Simulation summary

Li2 Nb1 Se4 V1 (P-6m2, #187), (11-20) surface, 8.6-Å-thick slab by HSE06 (remark: doubtful) => calculated bandgap 0.45 eV
As1 P5 S2 Sc8 (Immm, #71) by HSE06 => density of electronic states g(E) within roughly 0.4 eV on either side of the Fermi level 0.200 states/eV per atom
Au1 Bi2 Mg6 (P-62m, #189), Bi_Mg^{0} (10-fold site), pure-element reservoirs, 27-atom supercell by PBEsol => E_form 1.14 eV
Ag1 S2 Y1 (P3m1, #156) by PBEsol => electron band mass 0.84 m_0
Pb2 S1 Se1 (Pmmm, #47), Vac_Pb^{0} (next to 4 S and 2 Se), calculated in a cell of 24 atoms by PBEsol => calculated width of the largest electronic gap close to EF 0.333 eV, calculated HOMO-LUMO energy gap ΔEHL 0.000 eV; vs experiment: undoped PbS0.5Se0.5 (alloy, Fm-3m): band gap 0.33 eV (300 K)
Ca2 F1 H3 (Pmc21, #26) by HSE06 => heat of formation -1.45 eV atom⁻¹
Ag1 Sr2 Zn1 (Amm2, #38), (010) surface, 9.1-Å-thick slab by r2SCAN => average distance from each atom to its closest neighbor 2.974 Å, film thickness (nucleus to nucleus) 6.928 Å, shortest interatomic distance d_min 2.645 Å
Hg2 Mg1 S3 (Imm2, #44) by PET-MAD-S 1.6 (machine-learned potential) => Hill-averaged shear modulus GH 14.73 GPa, modulus of elasticity (Hill average) 40.59 GPa, Voigt-Reuss-Hill Poisson ratio ν_VRH 0.378, speed of sound (longitudinal, polycrystalline) 3.598 km/s, shear sound speed (polycrystalline) 1.595 km/s, Debye temperature from elastic constants 183.5 K
F4 H1 K1 O1 Te1 (P21, #4), Vac_F^{0} (site 3 of 4), calculated in a cell of 32 atoms by r²SCAN0 => calculated HOMO-LUMO energy gap ΔEHL 3.385 eV, total spin moment per cell 1 μB, highest spin magnetic moment among all atomic sites 0.164 μB
Nb3WSi2C6 (P3m1), Mo substituting for Nb (site 1 of 3), 1 in 9 by HSE06 (remark: doubtful: it includes the strain energy of another functional's geometry) => ΔE_sub 1.13 eV
Ge13 Sn1 (Imm2, #44), Vac_Ge^{0} (site 2 of 7), 28-atom host supercell, Ge-rich regime by HSE06 (remark: doubtful: it includes the strain energy of another functional's geometry) => E_form 2.22 eV
YGaGe (P3m1), (11-20) surface, 4.1 Å film by SevenNet-l3i5 (machine-learned potential) => surface formation energy 0.85 J m⁻²
Ge1 Pd2 (I4/mmm, #139), Zn_Ge, substitution level 1/8 by PBEsol => ΔE_sub 0.43 eV
C4 Mo1 Ti1 Zr2 (C2/m, #12) by HISS => density of electronic states g(E) within roughly 0.4 eV on either side of the Fermi level 0.255 states/eV per atom
Pd5 Te1 (Cmmm, #65), O_i^{0}, calculated in a cell of 36 atoms by HSE06 => density of electronic states g(E) within roughly 0.4 eV on either side of the Fermi level 0.455 states/eV per atom
wurtz-stannite Ag2CdGeS4, Si_Ge, substitution level 1/4 by r²SCAN+D3(BJ)-ATM => ΔE_sub -1.05 eV